First-principles data

At the PBEsol level, Cu₂Au₂SnPbO₄ (C2) shows a mass per unit volume of 9.832 g/cc, an average nearest-neighbor distance ⟨dNN⟩ of 1.967 Å, an a of 8.423 Å, a length of lattice vector b of 8.188 Å, a lattice constant c of 5.976 Å and a conventional unit cell angle β of 131.7 degrees.
At the r2SCAN level, Ge₃S₂Te (P3̄m1) shows a mass per unit volume of 5.189 g/cc, an average nearest-neighbor distance ⟨dNN⟩ of 2.766 Å, an a of 3.964 Å, a lattice constant c of 9.635 Å and an average distance from the Ge site to its 6 nearest neighbors of 2.798 Å.
According to PBEsol, SrZrN₂ (R3̄m) has a mass per unit volume of 6.032 g/cc, an average nearest-neighbor distance ⟨dNN⟩ of 2.351 Å, an a of 3.347 Å, a lattice constant c of 17.61 Å and an average distance from the Zr site to its 6 nearest neighbors of 2.264 Å. In experiments on it, a = 3.373, c = 17.676 Å (powder X-ray diffraction).
At the PBEsol level, KGeH₃ (R3m) shows a mass per unit volume of 2.408 g/cc, an average nearest-neighbor distance ⟨dNN⟩ of 1.902 Å, an a of 6.278 Å, a lattice constant c of 6.953 Å and an average distance from the K site to its 12 nearest neighbors of 3.098 Å.
At the r2SCAN level, zinc-blende ZnSe (under biaxial strain of -1% in the (110) plane) shows a mass per unit volume of 5.340 g/cc, an average nearest-neighbor distance ⟨dNN⟩ of 2.439 Å, a min. Se–1NN distance of 2.439 Å, a largest Se–ligand distance in the first coordination shell of 2.447 Å and an εzz (z normal to the (110) plane) of 0.779 %. Experimentally, unstrained ZnSe (F-43m) has a density of 5.266 g/cm³.
At the HSE06 level, CrFeF₆ (R3̄) (remark: not the ground state) shows a mass per unit volume of 3.488 g/cc, an average nearest-neighbor distance ⟨dNN⟩ of 1.911 Å, an a of 5.248 Å, a lattice constant c of 13.28 Å, an average nearest-neighbor distance around Cr (CN = 6) of 1.909 Å and an average nearest-neighbor distance around Fe (CN = 6) of 1.929 Å.
At the r2SCAN level, Hf₂Pb (Cmcm) shows a mass per unit volume of 13.96 g/cc, an average nearest-neighbor distance ⟨dNN⟩ of 3.065 Å, an a of 4.018 Å, a length of lattice vector b of 14.36 Å, a lattice constant c of 4.650 Å and a first-shell ⟨d⟩ at the Hf site of 3.225 Å.
At the PBEsol level, Ge₄Sn₂S₄TeSe (Cm) shows a mass per unit volume of 5.337 g/cc, an average nearest-neighbor distance ⟨dNN⟩ of 2.661 Å, an a of 21.09 Å, a length of lattice vector b of 3.945 Å, a lattice constant c of 6.808 Å and a conventional unit cell angle β of 108.6 degrees.
At the PBEsol level, ZnTa₃B₈ (P6/mmm) shows a mass per unit volume of 10.51 g/cc, an average nearest-neighbor distance ⟨dNN⟩ of 1.987 Å, an a of 3.060 Å, a lattice constant c of 13.54 Å and an average distance from the Zn site to its 12 nearest neighbors of 2.521 Å.
At the r2SCAN level, TiMo₃C₂N₂ (I4/mmm) shows a mass per unit volume of 7.983 g/cc, an average nearest-neighbor distance ⟨dNN⟩ of 2.146 Å, an a of 4.310 Å, a lattice constant c of 8.683 Å and an average distance from the Mo site to its 6 nearest neighbors of 2.165 Å.
According to HSE06, ZnSiO₃ (Amm2) has a mass per unit volume of 3.593 g/cc, an average nearest-neighbor distance ⟨dNN⟩ of 1.696 Å, an a of 2.882 Å, a length of lattice vector b of 5.420 Å, a lattice constant c of 8.371 Å and an average distance from the Si site to its 4 nearest neighbors of 1.648 Å. Measurements on ZnSiO3 (ilmenite, R-3) find a density of 5.253 g/cm³ (X-ray density, powder X-ray diffraction).
At the HSE06 level, Ag₂ScBO₄ (I4̄) shows a mass per unit volume of 5.725 g/cc, an average nearest-neighbor distance ⟨dNN⟩ of 1.771 Å, an a of 4.853 Å, a lattice constant c of 8.264 Å and an average distance from the Sc site to its 4 nearest neighbors of 1.978 Å.
According to PBEsol, W₂PtPd₃ (Pmm2) has a mass per unit volume of 16.62 g/cc, an average nearest-neighbor distance ⟨dNN⟩ of 2.705 Å, an a of 2.749 Å, a length of lattice vector b of 3.918 Å, a lattice constant c of 8.183 Å and an average distance from the W site to its 12 nearest neighbors of 2.746 Å.
According to r2SCAN, Hf3Au (Pm-3n) has a mass per unit volume of 15.11 g/cc, an average nearest-neighbor distance ⟨dNN⟩ of 2.800 Å, an a of 5.440 Å and an average nearest-neighbor distance around Hf (CN = 14) of 3.161 Å.
According to PBEsol, RbI₂ (C2/m) has a mass per unit volume of 3.940 g/cc, an average nearest-neighbor distance ⟨dNN⟩ of 3.241 Å, an a of 6.899 Å, a length of lattice vector b of 6.894 Å, a lattice constant c of 12.47 Å and a conventional unit cell angle β of 105.4 degrees.
At the r2SCAN level, MgZnCdGe₃As₆ (P1) shows a mass per unit volume of 4.981 g/cc, an average nearest-neighbor distance ⟨dNN⟩ of 2.474 Å, an a of 5.699 Å, a length of lattice vector b of 7.186 Å, a lattice constant c of 8.242 Å and an average nearest-neighbor distance around Zn (CN = 4) of 2.454 Å.
At the HSE06 level, CuAgZnSnS₄ (I4̄) shows a mass per unit volume of 4.631 g/cc, an average nearest-neighbor distance ⟨dNN⟩ of 2.385 Å, an a of 5.591 Å, a lattice constant c of 11.10 Å, an average nearest-neighbor distance around Cu (CN = 4) of 2.357 Å and an average nearest-neighbor distance around Ag (CN = 4) of 2.539 Å.
According to HSE06, Cd₄ZnS₅ (I4̄m2) has a mass per unit volume of 4.615 g/cc, an average nearest-neighbor distance ⟨dNN⟩ of 2.495 Å, an a of 4.083 Å, a lattice constant c of 29.16 Å and an average distance from the S site to its 4 nearest neighbors of 2.510 Å.
At the r2SCAN level, TaSb₂ (Immm) shows a mass per unit volume of 9.602 g/cc, an average nearest-neighbor distance ⟨dNN⟩ of 2.819 Å, an a of 5.260 Å, a length of lattice vector b of 5.808 Å, a lattice constant c of 9.612 Å and an average distance from the Ta site to its 8 nearest neighbors of 3.014 Å.
At the r2SCAN level, Ba₂MgAl₂As₄ (C2/m) shows a mass per unit volume of 4.681 g/cc, an average nearest-neighbor distance ⟨dNN⟩ of 2.679 Å, an a of 15.88 Å, a length of lattice vector b of 4.057 Å, a lattice constant c of 7.589 Å and a conventional unit cell angle β of 108.8 degrees.
According to r2SCAN, TaGe (I41md) has a mass per unit volume of 11.83 g/cc, an average nearest-neighbor distance ⟨dNN⟩ of 2.611 Å, an a of 3.454 Å, a lattice constant c of 11.94 Å and an average distance from the Ge site to its 6 nearest neighbors of 2.636 Å.
According to PBEsol, Sm₂Ag₂ZnHgGa₄ (C222) has a mass per unit volume of 8.796 g/cc, an average nearest-neighbor distance ⟨dNN⟩ of 2.664 Å, an a of 6.155 Å, a length of lattice vector b of 10.63 Å, a lattice constant c of 6.122 Å and an average distance from the Sm site to its 16 nearest neighbors of 3.367 Å.
At the r2SCAN level, Hf₄Mn (I4/m) shows a mass per unit volume of 12.97 g/cc, an average nearest-neighbor distance ⟨dNN⟩ of 2.716 Å, an a of 7.805 Å, a lattice constant c of 3.231 Å and an average distance from the Hf site to its 14 nearest neighbors of 3.179 Å.
At the r2SCAN level, TaPd2P2 (P-3m1) shows a mass per unit volume of 9.638 g/cc, an average nearest-neighbor distance ⟨dNN⟩ of 2.399 Å, an a of 3.887 Å, a lattice constant c of 6.001 Å and an average distance from the Ta site to its 6 nearest neighbors of 2.644 Å.
According to r2SCAN, LaAuSeTe (R3̄m) has a mass per unit volume of 7.386 g/cc, an average nearest-neighbor distance ⟨dNN⟩ of 2.835 Å, an a of 4.728 Å, a lattice constant c of 37.80 Å and an average distance from the Au site to its 4 nearest neighbors of 2.840 Å.
According to r2SCAN, MgLaAgSi₂ (I4̄m2) has a mass per unit volume of 5.323 g/cc, an average nearest-neighbor distance ⟨dNN⟩ of 2.664 Å, an a of 4.312 Å, a lattice constant c of 10.98 Å and an average distance from the Ag site to its 4 nearest neighbors of 2.664 Å.
At the r2SCAN level, Zr₃ZnN (Pm3̄m) shows a mass per unit volume of 6.725 g/cc, an average nearest-neighbor distance ⟨dNN⟩ of 2.401 Å, an a of 4.434 Å and an average distance from the Zr site to its 2 nearest neighbors of 2.217 Å.
At the r2SCAN level, LuAlO3 (P21/m) shows a mass per unit volume of 6.405 g/cc, an average nearest-neighbor distance ⟨dNN⟩ of 1.878 Å, an a of 5.325 Å, a length of lattice vector b of 3.418 Å, a lattice constant c of 7.521 Å and a conventional unit cell angle β of 108.8 degrees. Experiment gives LuAlO3 (perovskite, Pnma) a density of 8.34 g/cm³ (single crystal).
According to HSE06, Cs₂Ni₂CoS₄ (Fmmm) has a mass per unit volume of 4.162 g/cc, an average nearest-neighbor distance ⟨dNN⟩ of 2.498 Å, an a of 5.922 Å, a length of lattice vector b of 10.05 Å, a lattice constant c of 15.30 Å and an average nearest-neighbor distance around Ni (CN = 4) of 2.216 Å.
At the r2SCAN level, BaZn2AgSi (I4mm) shows a mass per unit volume of 6.190 g/cc, an average nearest-neighbor distance ⟨dNN⟩ of 2.752 Å, an a of 4.391 Å, a lattice constant c of 11.24 Å and an average distance from the Zn site to its 4 nearest neighbors of 2.629 Å.
At the r2SCAN level, TaVB₄ (P6/mmm) (periodic 1/1 multilayer) shows a mass per unit volume of 9.010 g/cc, an average nearest-neighbor distance ⟨dNN⟩ of 1.960 Å, an a of 3.045 Å, a lattice constant c of 6.313 Å, an average nearest-neighbor distance around Ta (CN = 12) of 2.419 Å and an average nearest-neighbor distance around V (CN = 12) of 2.308 Å.
According to HSE06, Na₂YAuI₅Br (P1) has a mass per unit volume of 4.495 g/cc, an average nearest-neighbor distance ⟨dNN⟩ of 2.815 Å, an a of 7.780 Å, a length of lattice vector b of 7.775 Å, a lattice constant c of 8.530 Å and an average distance from the Au site to its 3 nearest neighbors of 2.717 Å.